Computed values

- NbMn2Fe [P4/mmm, no. 123]: r2SCAN (remark: doubtful: it relaxed to a cell whose proportions differ from the given one's by over 8%) net spin moment 1.88 μB per atom
- Cr2Au3Cu [P4/mmm]: OFR2 (remark: not the ground state) net spin moment 1.27 μB per atom
- LaNiO2 [P4/mmm, no. 123], +2.4% uniaxial strain along [001]: HSE06 net spin moment 0.24 μB per atom
- Sc2RuFeO6 [P4/mmm, no. 123]: optB86b-vdW+U+SOC net spin moment 0.58 μB per atom
- Rb2CuNiCl6 [P-3m1, no. 164]: r2SCAN+SOC net spin moment 0.30 μB per atom
- TiMn2Se6 [P-3m1], at 3 GPa: rev-vdW-DF2 net spin moment 0.58 μB per atom
- ErP [Fm-3m], +2.4% biaxial strain in the (110) plane: WC (remark: not the ground state; doubtful: the run may have ended in a false, metastable or unconverged electronic or spin state) net spin moment 1.39 μB per atom
- MnPtCu2 [P4/mmm, no. 123], at 2.5 GPa: HISS net spin moment 1.19 μB per atom
- GdNi2P2 [I4/mmm, no. 139], -1.6% uniaxial strain along [100]: r2SCAN net spin moment 1.40 μB per atom
- Fe7Co2 [P-3m1, no. 164], +1.5% biaxial strain in the (0001) plane, other dimensions held: r2SCAN net spin moment 2.45 μB per atom
- La4TiAsTe2 [P2/m, no. 10]: r2SCAN+rVV10 net spin moment 0.67 μB per atom
- MoTlOF2 [P4/mmm, no. 123]: MS0 (remark: doubtful) net spin moment 0.20 μB per atom
- UGe2 [Cmmm, no. 65], +3% biaxial strain in the (100) plane: PBEsol net spin moment 0.60 μB per atom; vs experimental value: unstrained UGe2 (Cmmm): net moment 0.467 μB/atom (roughly, by magnetisation measurements)
- Co3PtNi2 [P2/m], +1.5% uniaxial strain along [010]: HSE06 net spin moment 1.36 μB per atom
- TiTaCr2C4 [R-3m, no. 166], on the lattice of ZrTaCr2C4: HLE17 net spin moment 0.58 μB per atom
- EuMg2Au2 [I4/mmm, no. 139]: PBEsol net spin moment 1.41 μB per atom